Calculated properties

HgLi2GeTe2S2 [C2] was studied in PBEsol (remark: doubtful), where its hole mass (harmonic mean over directions) equals 0.323 m_e.
Within r2SCAN, YCu2BiO2Se2 [Cmm2] (at 10 GPa) is found to have a lattice constant a of 5.400 Å, a lattice constant b of 16.16 Å, a lattice constant c of 8.438 Å, a density of 8.320 g/cm³, a mean distance to the nearest neighbour of 2.339 Å and a shortest distance from Y to its first shell of neighbours of 2.234 Å.
Hf2Ti2MoIr3 [I-4m2] (+0.5% biaxial strain in the (001) plane) was studied in SCAN+rVV10 (remark: doubtful: the average over energy may be far from the value at the Fermi level itself, and can even change the other way), where its density of states within about 0.2 eV of the Fermi level equals 0.419 states/eV per atom.
Within SCAN+rVV10, Al5In2As6P [R3m] is found to have a hole mass (harmonic mean over directions) of 0.277 m_e.
Within PBEsol+DMFT, FeRhAg [P4/nmm] (remark: not the ground state) is found to have a theoretical band gap of 0.00 eV.
Within HSE06, PbCs2F2Cl4 [I4/mmm] is found to have a mean electron effective mass of 0.76 m_e.
Al8Ru2Ni3Rh3 [P4/mmm] was studied in r2SCAN, where its density of states within about 0.4 eV of the Fermi level equals 0.327 states/eV per atom.
AlCo2Nb2 [Immm] was studied in PBEsol, where its density of states within about 0.2 eV of the Fermi level equals 1.033 states/eV per atom, its shear modulus (Hill average) equals 60.33 GPa, its Young's modulus (Hill average) equals 164.9 GPa, its Poisson's ratio (Hill average) equals 0.367, its longitudinal speed of sound in a polycrystal equals 6.055 km/s and its transverse speed of sound in a polycrystal equals 2.776 km/s.
Within GW (G0W0 from r²SCAN), TiHfCa2O6 [I4/m] (uniaxial strain ε = +2.4% along [100]) is found to have a theoretical band gap of 4.78 eV.
Within LDA+SOC, CTe14 [R-3m] is found to have a mean electron effective mass of 0.16 m_e.
Within SCAN, Sn5MnV2Si [C2] (+3.6% isotropic strain within the (001) plane) is found to have a net magnetic moment of 0.69 μB/atom.
orthorhombic tridymite (SiO2) [C2221] (applied [001]–[100] shear of +5.4%) was studied in HSE06, where its mean distance to the nearest neighbour equals 1.606 Å, its shortest distance from O to its first shell of neighbours equals 1.603 Å and its longest distance from O to its first shell of neighbours equals 1.611 Å.
Within r2SCAN, CoRhScSi2 [C2] (uniaxial strain ε = -0.5% along [100]) is found to have a theoretical band gap of 0.00 eV.
Within MACE-MPA-0 (machine-learned potential), PdFeS2 [P-6m2] is found to have a volume of 15.4 Å³/atom.
LaY2Co4Ga2 [C2/m] was studied in GAM, where its net magnetic moment equals 0.47 μB/atom.
Heusler GaCo2Fe was studied in PBEsol, where its orbital moment of the most magnetic element equals 0.051 μB.
Within SevenNet-l3i5+D3(BJ) (machine-learned potential), ZnAl2O4 [Cmcm] is found to have a shear modulus (Hill average) of 83.86 GPa, a Young's modulus (Hill average) of 221.0 GPa, a Poisson's ratio (Hill average) of 0.318, a longitudinal speed of sound in a polycrystal of 7.944 km/s, a transverse speed of sound in a polycrystal of 4.106 km/s and an elastic Debye temperature of 664.3 K. Measurements on ZnAl2O4 (Fd-3m) find a Young's modulus of 282 GPa (polycrystal). Measurements on ZnAl2O4 (gahnite, Fd-3m) find a shear modulus of 95.1 GPa (Voigt-Reuss-Hill average, Brillouin scattering).
Within optB88-vdW, Ti2SiPTe2 [P-4m2] is found to have a density of states within about 0.2 eV of the Fermi level of 0.350 states/eV per atom.
Sn2Pb2SeS3 [Cmmm] was studied in MACE-MPA-0 (machine-learned potential), where its formation energy equals -0.48 eV/atom.
Within PET-OMat-S (machine-learned potential), BiNdTe [P4/nmm] is found to have a lowest optical phonon at the zone centre (negative if imaginary) of 42.58 cm⁻¹.
Within PBEsol, CdFeIr2 [Fm-3m] is found to have a volume of 14.7 Å³/atom.
NaCs3Te4 [Immm] was studied in HSE06, where its volume equals 49.8 Å³/atom.
Within PET-OMAD-S (machine-learned potential), NaHg [Pm-3m] is found to have a volume of 24.4 Å³/atom. In experiments on NaHg (Cmcm), the volume is 25.26 Å³/atom (diffraction).
Within r2SCAN, Ag2SnP2 [P-3m1] is found to have a formation energy of 0.15 eV/atom.
WCoSb2 [P63/mmc] was studied in PBEsol, where its volume equals 18.0 Å³/atom.
MoHfZr4N6 [C2/m] was studied in PET-OMat-S (machine-learned potential), where its formation energy equals -1.31 eV/atom.
Within vdW-DF2, Al2Ga3N4P [R3m] (9 GPa) is found to have a density of states within about 0.2 eV of the Fermi level of 0.064 states/eV per atom.
CuTlTe2 [P-4m2] was studied in rSCAN, where its formation energy equals -0.18 eV/atom. Measurements on CuTlTe2 (phase not stated) find a formation enthalpy of -72.6 kJ/mol (298 K, EMF).
Within rev-vdW-DF2, Pt2SnO6 [C2/m] (applied [001]–[010] shear of +3%) (remark: doubtful) is found to have a mean electron effective mass of 1.18 m_e.
CaBe2Ge2-type Ir2YSi2 (uniaxial strain ε = +2.4% along [001]) was studied in r2SCAN, where its volume equals 16.7 Å³/atom. In experiments on unstrained Ir2YSi2 (P4/nmm), the volume is 16.12 Å³/atom (293 K, diffraction).
Within r2SCAN, Ca2Cu3PdGe2P2 [C2] (+1.6% biaxial strain in the (001) plane) is found to have a volume of 16.9 Å³/atom.
CoFe7 [I4/mmm] was studied in PBEsol, where its volume equals 10.9 Å³/atom.